We ran LDA on Pb$_{Ba}$ in orthorhombic TiBaO$_{3}$ (space group Amm2, No. 38) (1 in 8) and found that its lattice constant a is 3.919 Å, its b lattice parameter is 5.581 Å, its cell length c is 5.596 Å, its mean distance between the dopant and its 12 nearest neighbours is 2.788 Å and its change in cell volume per atom is -0.254 %.
We ran r2SCAN on cubic AlNaKCsH$_{6}$ (space group F$\bar{4}$3m, No. 216) and found that its hole effective mass (harmonic mean over directions) is 1.132 m₀ and its excess enthalpy over a mechanical mixture of Fm$\bar{3}$m Cs$_{2}$NaAlH$_{6}$ and Fm$\bar{3}$m K$_{2}$NaAlH$_{6}$ is 12.99 meV/atom.
When a 2D form of Mn$_{2}$P$_{2}$Se$_{5}$S is calculated with PBE (remark: not the ground state), the work function is 4.66 eV.
When a 2D form of Sc$_{2}$SeTe$_{2}$ is calculated with PBEsol (remark: doubtful), the ionisation energy is 5.33 eV.
We ran LDA on Zr-site vanadium (8-fold site) in tetragonal Zr$_{3}$GeO$_{8}$ (space group I$\bar{4}$2m, No. 121) (1 in 6) (remark: doubtful: it includes the strain energy of another functional's geometry) and found that its ΔE$_{sub}$ is 5.09 eV.
When the (001) surface plane of orthorhombic PdSr$_{2}$O$_{3}$ (space group Immm, No. 71) (6.4 Å film) is calculated with rev-vdW-DF2, the calculated bandgap energy is 0.25 eV.
When N$_{O}$ (site 5 of 6) in monoclinic ZnMgO$_{2}$ (space group Cm, No. 8) (8.33% N) is calculated with LDA, the net μ$_{spin}$ per cell is 1 μB and the highest spin magnetic moment among all atomic sites is 0.711 μB.
When neutral Mo$_{Se}$ (next to 3 Mo) in trigonal MoWS$_{2}$Se$_{2}$ (space group P3m1, No. 156) (under -1.5% of biaxial strain in the (0001) plane, 24-atom cell, from the pure elements) is calculated with r2SCAN (remark: doubtful: it includes the strain energy of another functional's geometry), the ΔE$_{f}$ is 4.33 eV.
When the (100) surface plane of orthorhombic Al$_{5}$Cu (space group Cmmm, No. 65) (7.9 Å film) is calculated with PBEsol, the surface energy is 1.15 J m-2.
We ran HSEsol on a 2D form of monoclinic SnZrS$_{4}$ (space group C2/m, No. 12) (1 layer) and found that its calculated bandgap energy is 1.01 eV.
When the (11$\bar{2}$0) surface plane of trigonal NiTeSe (space group P3m1, No. 156) (3.7 Å film) is calculated with PBEsol, the EA is 4.32 eV.
When the (010) surface plane of orthorhombic In$_{2}$Ir (space group Fddd, No. 70) (10.0 Å film) is calculated with LDA (remark: doubtful: it includes the strain energy of another functional's geometry), the surface energy is 1.25 J m-2.
When monoclinic GaSi$_{5}$N$_{8}$ (space group Pm, No. 6) (close pair) is calculated with PBEsol (remark: doubtful: it includes the strain energy of another functional's geometry), the energy change ΔE on forming the pair from isolated defects is 0.530 eV.
We ran LDA on the (100) surface plane of monoclinic TiZrGe$_{2}$Si$_{2}$ (space group C2, No. 5) (6.5 Å film) and found that its work function is 4.12 eV.
When SnGeO4 (space group I-4m2) is calculated with CHGNet 0.3.0 (machine-learned potential), the volume is 12.7 Å3/atom.
We ran EAM (force field) on cubic Al$_{8}$NiCo$_{3}$Fe$_{4}$ (space group Pm$\bar{3}$m, No. 221) and found that its bulk modulus B$_{0}$ is 115 GPa.
We ran PBE+D3(BJ) on the (10$\bar{1}$0) surface plane of hexagonal Ge$_{3}$Si (space group P6$_{3}$mc, No. 186) (3.4 Å film, hydrogen-capped) and found that its EA is 3.08 eV.
We ran PBEsol on W$_{Mo}$ (site 2 of 3) in hexagonal MoTaN$_{2}$ (space group P$\bar{6}$, No. 174) (1 in 9) and found that its lattice constant a is 5.138 Å, its cell length c is 5.735 Å, its mean distance between the dopant and its 6 nearest neighbours is 2.109 Å and its change in cell volume per atom is 0.063 %.
We ran PBE on zinc-blende GaN and found that its longitudinal wave speed c$_{L}$ in a polycrystal is 7.224 km s⁻¹, its polycrystalline transverse sound velocity is 4.163 km s⁻¹ and its Debye temperature from elastic constants is 605.1 K. When GaN (P63mc) is measured, the transverse speed of sound is 4.444 km/s (single crystal, average of measured single-crystal elastic constants) and the Debye temperature is 600 K (298 K). When GaN (wurtzite, P63mc) is measured, the longitudinal speed of sound is 8 km/s.
When the (11$\bar{2}$0) surface plane of trigonal Zn$_{2}$BeS$_{2}$Se (space group P3m1, No. 156) (7.5 Å film) is calculated with HSE06@PBE, the ionisation energy is 6.62 eV.
When rhombohedral AgCo (space group R$\bar{3}$m, No. 166) is calculated with SevenNet-l3i5 (machine-learned potential), the volume is 14.6 Å3/atom.
When MgZn2-type Re$_{2}$Zr is calculated with PBE, the volume is 17.6 Å3/atom.
We ran r2SCAN on hexagonal PtSrAs (space group P6$_{3}$/mmc, No. 194) and found that its mean density of states in a window of roughly ±0.4 eV centred on E$_{F}$ is 0.502 states/eV per atom.
We ran PBEsol on AlTaO4 (space group Cmmm) and found that its conduction-band effective mass is 0.82 m₀.